{"formula": "tin(IV) oxide", "sg": "P42/nmc", "xc": "MACE-MPA-0 (machine-learned potential)", "atomic volume [Å³/atom]": 11.8, "measured": "SnO2 (P42/mnm): volume 11.92 Å³/atom (diffraction)"}
{"formula": "SnTiPb2O6", "sg": "Pmm2", "case": "+1.5% (010) biaxial strain", "xc": "GGA-PBE", "atomic volume [Å³/atom]": 14.1}
{"formula": "InBAsSb", "sg": "R3m", "case": "3 GPa", "xc": "PET-OMat-S (machine-learned potential)", "atomic volume [Å³/atom]": 20.8}
{"formula": "W4S7Te", "sg": "P3m1", "case": "uniaxial strain ε = +3% along [11-20]", "xc": "PBE+D3(BJ)", "atomic volume [Å³/atom]": 18.5}
{"formula": "ZrRu2CaO6", "sg": "R32", "case": "10 GPa", "xc": "MACE-MPA-0 (machine-learned potential)", "atomic volume [Å³/atom]": 10.8}
{"formula": "Ta3NbV2N6", "sg": "P321", "xc": "GGA-PBEsol", "atomic volume [Å³/atom]": 10.5}
{"formula": "CaZn2P2", "sg": "P-3m1", "case": "-3% uniaxial strain along [0001]", "xc": "PBEsol+D3(BJ)", "atomic volume [Å³/atom]": 17.5, "measured": "unstrained CaZn2P2 (P-3m1): volume 19.31 Å³/atom (diffraction)"}
{"formula": "TiAl2BaO6", "sg": "R32", "xc": "rigid-ion Morse (force field)", "atomic volume [Å³/atom]": 11.2}
{"formula": "rhombohedral trinickel disulphide", "case": "-1.5% (0001) biaxial strain", "xc": "rev-vdW-DF2", "atomic volume [Å³/atom]": 13.0, "measured": "unstrained Ni3S2 (R32): volume 13.50 Å³/atom (diffraction)"}
{"formula": "TiTaMoAl", "sg": "F-43m", "xc": "GGA-PBE", "atomic volume [Å³/atom]": 16.5}
{"formula": "HfTiC2", "sg": "R-3m", "case": "-0.75% biaxial strain in the (0001) plane", "xc": "PET-OMat-S (machine-learned potential)", "atomic volume [Å³/atom]": 11.3}
{"formula": "In5Ag7", "sg": "Imm2", "xc": "GGA-PBEsol", "atomic volume [Å³/atom]": 19.1}